Simulation summary

| Compound | Symmetry | Case | Theory | Theoretical electronic band gap [eV] | experiment |
|---|---|---|---|---|---|
| hexagonal WC | P-6m2, hexagonal | +2.4% uniaxial strain along [0001], other dimensions held | WC | 0.00 | unstrained WC (P-6m2): band gap 0 eV (a metal, no gap) |
| MgDyAlPb2 | P3m1 | - | HSE06 | 0.00 | - |
| Ac4N2SeO2 | C2/m, monoclinic | - | r2SCAN | 1.19 | - |
| AgLi2AsS4 | I-42m, tetragonal | - | r2SCAN | 1.73 | - |
| PbO | Imm2 | +1.6% biaxial strain in the (001) plane | HSE06 | 1.99 | PbO (P4/nmm): band gap 1.94 eV (an indirect gap, at 300 K, by optical absorption, on a single crystal) |
| anti-CdI2-type Ti2O | - | -2% uniaxial strain along [1-100] | HSE06 | 0.00 | - |
| 3R graphite (C) | - | +2% uniaxial strain along [11-20], other dimensions held | SCAN+rVV10 | 0.00 | unstrained C (diamond, Fd-3m): band gap 5.5 eV (300 K) |
| Sn2TiS3Se3 | P3m1, trigonal | - | DD-r²SCANH | 0.95 | - |